Calculated properties

At the MACE-MPA-0 (machine-learned potential) level, La2Au4Ag3 [Fmmm] shows a formation energy of -0.51 eV per atom.
At the LDA level, Hf3Au2CuAl3 [P-62m] (remark: doubtful: it includes the strain energy of another functional's geometry) shows a formation energy of -0.52 eV per atom.
At the SCAN+rVV10 level, ordered Cd0.125Hg0.125Zn0.75Se [P-42m] (remark: doubtful: it includes the strain energy of another functional's geometry) shows a formation energy of -0.66 eV per atom.
At the LDA level, NbNiSn [F-43m] shows a formation energy of -0.17 eV per atom.
At the HSE06 level, Rh5PtNi2 [Cm] (remark: doubtful: it includes the strain energy of another functional's geometry) shows a formation energy of -0.12 eV per atom.
In experiments on PtCu3 (Pm-3m), the formation enthalpy is -43.19 kJ/mol (powder, direct synthesis calorimetry). According to MACE-MPA-0 (machine-learned potential), PtCu3 [I4/mmm] has a formation energy of -0.13 eV per atom.
At the r2SCAN level, Ti3Mo2 [R-3m] shows a formation energy of -0.11 eV per atom.
At the r2SCAN+SOC level, TiNb2Si2 [P4/mbm] (remark: doubtful: it includes the strain energy of another functional's geometry) shows a formation energy of -0.82 eV per atom.
At the r2SCAN level, TaCo6Al5 [Cmmm] (remark: doubtful) shows a formation energy of -0.50 eV per atom.
At the r2SCAN+SOC level, BaSr2Pd [Cmcm] shows a formation energy of -0.34 eV per atom.
According to r2SCAN+rVV10, an ultrathin sheet of MnCoNiSe3 [P21/m] (1 layer thick) (remark: doubtful) has a formation energy of -0.32 eV per atom.
According to OFR2, Hf8Ni4AsP3 [Cm] (remark: doubtful: it includes the strain energy of another functional's geometry) has a formation energy of -0.96 eV per atom.
According to optB88-vdW, PdSnSe3 [P21/m] has a formation energy of -0.30 eV per atom.
At the WC level, Mg2Ag2BiSb [Imma] (remark: doubtful: it includes the strain energy of another functional's geometry) shows a formation energy of -0.18 eV per atom.
According to HSE06, ordered BaRuAs0.75P0.25 [I4mm] has a formation energy of -0.87 eV per atom.
According to vdW-DF, ordered Hf1.5Zr0.5Pt2AlBi [C2] (remark: doubtful: it includes the strain energy of another functional's geometry) has a formation energy of -0.81 eV per atom.
At the HSE06 level, Ir4Rh5Ni [P4/mmm] (remark: doubtful: it includes the strain energy of another functional's geometry) shows a formation energy of -0.01 eV per atom.
At the HSE06 level, Cu8Te3SeS4 [P1] (remark: doubtful: it includes the strain energy of another functional's geometry) shows a formation energy of -0.12 eV per atom.
At the PBEsol level, Rh8CoNi [P2/m] shows a formation energy of 0.03 eV per atom.
At the PBEsol+D3(BJ) level, CaCuAuSiSe4 [C2] (remark: doubtful: it relaxed to a cell whose proportions differ from the given one's by over 8%) shows a formation energy of -0.60 eV per atom.
As measured, SrO (NaCl type, Fm-3m) has a formation enthalpy of -592 kJ/mol (298 K). At the HSE06 level, SrO [P42/mnm] (remark: doubtful: two programs disagree under PBEsol) shows a formation energy of -2.65 eV per atom.
At the LDA level, Zr4NbC5 [I4/mmm] shows a formation energy of -0.91 eV per atom.
According to PBEsol, La3AgAu [Cmcm] has a formation energy of -0.38 eV per atom.
At the r2SCAN+D3(BJ) level, TaNbAgS4 [P3m1] shows a formation energy of -1.11 eV per atom.